DFT results

| Crystal | Space group | Case | lab value | Functional | Remark | Result |
|---|---|---|---|---|---|---|
| ordered LiTa0.5Nb0.5O3 | C2 | - | - | PBEsol | - | theoretical smallest valence-to-conduction band gap at the same k-point 3.905 eV |
| galena (lead monosulfide) | Fm-3m | +1% equibiaxial strain in (001), other strain components zero | unstrained PbS (rocksalt, Fm-3m): smallest direct gap = 0.41 eV (300 K, direct) | PBE | - | theoretical smallest valence-to-conduction band gap at the same k-point 0.562 eV |
| CsTlIF2 | Imm2 | - | - | HSE06@PBE | - | theoretical smallest valence-to-conduction band gap at the same k-point 2.881 eV |
| ordered Ga0.5Al0.5P0.5Sb0.5 | Pmm2 | constrained to the GaAlAsSb lattice | - | PBE | doubtful: the gap is so narrow that the bands may be crossed or inverted | theoretical smallest valence-to-conduction band gap at the same k-point 0.156 eV |
| ZrWO5 | Pm | -1.5% equibiaxial strain in (100) | - | HSE06@PBE | - | theoretical smallest valence-to-conduction band gap at the same k-point 3.270 eV |
| Sb2OS2 | - | sheet, +4.8% uniaxial strain in its plane, at right angles to a shortest lattice vector | - | HSE06 | - | theoretical smallest valence-to-conduction band gap at the same k-point 2.935 eV |
| In2SeS | R3m | +1.5% biaxial strain in the (0001) plane, other dimensions held | - | HSE06@PBE | doubtful: the step to a band edge, which was taken from another method's bands, may not hold here | theoretical smallest valence-to-conduction band gap at the same k-point 0.661 eV |
| CuAu-ordered In0.5Ga0.5P | - | - | In0.5Ga0.5P (alloy, F-43m): band gap = 1.9 eV (298 K, direct, random alloy (disordered Ga/In)) | PBEsol | - | theoretical smallest valence-to-conduction band gap at the same k-point 0.970 eV |
| ordered ZnS0.5Se0.5 | R3m | - | - | PBE | - | theoretical smallest valence-to-conduction band gap at the same k-point 1.295 eV |
| ScInAlN3 | Imm2 | - | - | GW (G0W0 from PBE) | - | theoretical smallest valence-to-conduction band gap at the same k-point 3.108 eV |
| antifluorite disodium selenide | - | +2% axial strain in the [001] direction | - | GW (G0W0 from PBE) | - | theoretical smallest valence-to-conduction band gap at the same k-point 3.410 eV |
| GaAl3As4 | Amm2 | - | Ga0.25Al0.75As (alloy, F-43m): smallest direct gap = 2.42 eV (300 K, Schottky barrier photoresponse) | GW (G0W0 from PBE) | - | theoretical smallest valence-to-conduction band gap at the same k-point 1.893 eV |
| ReO3-type aluminium trifluoride | - | -0.75% equibiaxial strain in (111) | unstrained AlF3 (R-3c): band gap = 11.0 eV (approximate value) | GW (G0W0 from PBEsol) | - | theoretical smallest valence-to-conduction band gap at the same k-point 13.40 eV |
| ordered In0.75Ga0.25P | P3m1 | +2% axial strain in the [1-100] direction | In0.75Ga0.25P (P63mc): band gap = 1.6 eV (nanostructure, 10 K, photoluminescence assigned to band-to-band emission) | PBEsol | - | theoretical smallest valence-to-conduction band gap at the same k-point 0.217 eV |
| Cd2YNbO6 | Cc | constrained to the Mg2YNbO6 lattice | - | TPSS | - | theoretical smallest valence-to-conduction band gap at the same k-point 2.899 eV |
| M'-LuTaO4 | P2/c | +1.5% uniaxial strain along [010] | - | PBE0@PBE | - | theoretical smallest valence-to-conduction band gap at the same k-point 7.120 eV |
| OsRuAl4 | C2/m | - | - | HSE06 | - | theoretical smallest valence-to-conduction band gap at the same k-point 1.168 eV |
| TaVO5 | P2/m | pressurized to 20 GPa | - | HSE06 | - | theoretical smallest valence-to-conduction band gap at the same k-point 2.342 eV |
| rhombohedral bismuth iron oxide | - | -2.25% equibiaxial strain in (0001) | unstrained BiFeO3 (R3c): ordered moment = 3.75 μB (for Fe) | HSE06 | - | theoretical smallest valence-to-conduction band gap at the same k-point 3.430 eV; highest spin moment of any atom 4.117 μB |
| TaSbO5 | Pm | - | - | r2SCAN | - | theoretical smallest valence-to-conduction band gap at the same k-point 2.666 eV |
| beta-trigermanium tetranitride | P63/m | -1.5% axial strain in the [0001] direction | - | PBEsol0 | - | theoretical smallest valence-to-conduction band gap at the same k-point 4.249 eV |
| cubic spinel zinc indate | - | - | - | PBE0@PBE | - | theoretical smallest valence-to-conduction band gap at the same k-point 3.603 eV |
| ordered Hf0.25Zr0.75O2 | P1 | - | - | r2SCAN | - | theoretical smallest valence-to-conduction band gap at the same k-point 4.237 eV |
| Al3As2Sb | Cm | - | - | LDA | - | theoretical smallest valence-to-conduction band gap at the same k-point 1.057 eV |
| HfO2 | P42/nmc | - | HfO2 (monoclinic, P21/c): smallest direct gap = 5.61 eV (powder, 300 K, diffuse reflectance) | HSE06@PBE | - | theoretical smallest valence-to-conduction band gap at the same k-point 6.629 eV |
| ordered Sr0.5Ba0.5HfO3 | P4/mmm | - | - | PBEsol | - | theoretical smallest valence-to-conduction band gap at the same k-point 3.836 eV |
| MgC2 (magnesium dicarbide) | C2/c | - | - | GW (G0W0 from PBEsol) | - | theoretical smallest valence-to-conduction band gap at the same k-point 5.067 eV |
| Sb2Te3 (diantimony tritelluride) | - | sheet | - | PBE | doubtful | theoretical smallest valence-to-conduction band gap at the same k-point 0.921 eV |
| beta-gallium sesquioxide | C2/m | - | smallest direct gap = 4.9 eV (β, ARPES) | WC | - | theoretical smallest valence-to-conduction band gap at the same k-point 2.014 eV |
| HfZr2O6 | P-3m1 | - | - | HSE06 | - | theoretical smallest valence-to-conduction band gap at the same k-point 5.331 eV |
| ordered Mg2Hf0.5Ti0.5O4 | P2221 | - | - | PBEsol+U | - | theoretical smallest valence-to-conduction band gap at the same k-point 3.934 eV |
| ordered Sr0.5Ca0.5O | R-3m | pressurized to 2 GPa | - | HSE06@PBE | - | theoretical smallest valence-to-conduction band gap at the same k-point 5.450 eV |